At the PET-OMat-S (machine-learned potential) level, cubic Sr2AgSb in Fm-3m shows a Hill-averaged shear modulus GH of 20.32 GPa, an E_VRH of 50.39 GPa, an elastic constant C11 of 65.16 GPa, an elastic constant C12 of 15.91 GPa, an elastic constant C44 of 17.86 GPa and a ν_VRH of 0.240.
According to N12, monoclinic CdZn3S3Se in Cm (remark: without LO-TO splitting) has a highest phonon wavenumber at q = 0 (without LO–TO splitting) of 318 cm-1.
According to r2SCAN meta-GGA, orthorhombic dicobalt carbide in Pnnm (+0.8% uniaxial strain along [001]) has a DOS near EF (about ±0.2 eV) of 0.893 states/eV per atom, an E(ε) − E(0) of 0.593 meV/atom and a uniaxial stress σ (positive in tension) of 2.613 GPa.
At the r2SCAN meta-GGA level, monoclinic TiPtCo2Si4 in Pm shows a density ρ of 7.301 g/cm³, a mean nearest-neighbour distance of 2.328 Å, an a-axis length of 5.400 Å, a cell length b of 3.288 Å, a c lattice constant of 6.061 Å and a β angle of the conventional unit cell of 90.48 deg.
According to vdW-DF3-opt1, monoclinic WCuRu3 in Cm has a mean atomic volume of 13.6 Å³ per atom.
According to r2SCAN+SOC, rhombohedral KRhBr6 in R-3 (remark: doubtful: a missing or small moment may come from starting with too little spin, or none) has a theoretical bandgap energy of 0.00 eV.
At the DFT (PBEsol) level, Ti2VSn in P42/mmc shows a ΔHf of -0.24 eV atom⁻¹.
According to MACE-MPA-0 (machine-learned potential), Y2Fe3RuGe4 in C222 has a mean atomic volume of 16.5 Å³ per atom.
According to PET-OMAD-S (machine-learned potential), GaAlBi2 in Ama2 has a ΔHf of 0.09 eV atom⁻¹.
According to r2SCAN meta-GGA, trigonal LaIrNbO6 in P-31c has a magnetic moment per atom of 0.11 Bohr magnetons per atom.
At the rev-vdW-DF2 level, rhombohedral graphite (C) in R-3m (-2% uniaxial strain along [0001]) shows a mean atomic volume of 8.6 Å³ per atom. Experimentally, unstrained C (R-3m) has a volume of 8.74 Å³/atom (diffraction).
At the MACE-MPA-0 (machine-learned potential) level, tetragonal ordered Cd0.25Zn0.75S in P-4m2 shows a K0 of 65 GPa.
According to DFT (PBEsol), tetragonal RhCo4Ga5 in P4/mmm (+1% uniaxial strain along [001]) has a mean atomic volume of 11.9 Å³ per atom.
At the OFR2 level, tetragonal ZrV2N in P4/nmm shows a mean atomic volume of 12.9 Å³ per atom.
At the PET-OMat-S (machine-learned potential) level, SrVFeP2 in I-4m2 shows a mean atomic volume of 17.8 Å³ per atom.
At the r2SCAN+SOC level, tetragonal Ta2WGe2 in P4/mbm (-3% biaxial strain in the (001) plane) shows a mean atomic volume of 15.6 Å³ per atom.